orthorhombic K4P3 in Cmcm, orthorhombic by PBE => volume 31.0 Å³ per atom [lab value: volume 29.86 Å³/atom (diffraction)]
tetragonal Ba2ScGaO4F2 in I4/mmm, tetragonal by LDA => mean electron effective mass 0.49 electron masses
Ir2RhNiAl4 in P4mm, +2.25% biaxial strain in the (001) plane by PBE => strain normal to the (001) plane -2.682 %
orthorhombic Co3NiSi8 in Cmmm, orthorhombic, under biaxial strain of +1% in the (001) plane by PET-MAD-S 1.6 (machine-learned potential) => energy relative to the unstrained cell 2.236 meV/atom, mean in-plane stress, positive in tension 2.783 GPa
orthorhombic PdCuAuSn in Pmm2, orthorhombic, under biaxial strain of -3.6% in the (100) plane by PBE => volume 16.5 Å³ per atom
Zr3GeO8 in Amm2 by PBEsol => density 6.016 g/cm³, mean distance to the nearest neighbour 1.965 Å, lattice constant a 3.589 Å, lattice constant b 6.887 Å, lattice constant c 10.59 Å, mean distance from the Ge site to its 4 nearest neighbours 1.904 Å
rhombohedral In5P3As2 in R3m, rhombohedral by PBEsol => volume 26.5 Å³ per atom
rhombohedral Pb2NI in R-3m, rhombohedral by r2SCAN => density of states within about 0.2 eV of the Fermi level 0.097 states/eV per atom
orthorhombic barium titanium trisulfide in Amm2, orthorhombic by MACE-MPA-0 (machine-learned potential) => formation energy -1.63 eV per atom
TiNbO4 in Imm2 by PBEsol => net magnetic moment 0.00 μB per atom
GeTiO4 in P63 by GW (G0W0@PBE) => computed band gap 6.89 eV
hexagonal titanium dicarbide in P6/mmm, hexagonal by PBEsol => density of states within about 0.2 eV of the Fermi level 0.333 states/eV per atom, mean Fermi velocity 4.924 10⁵ m/s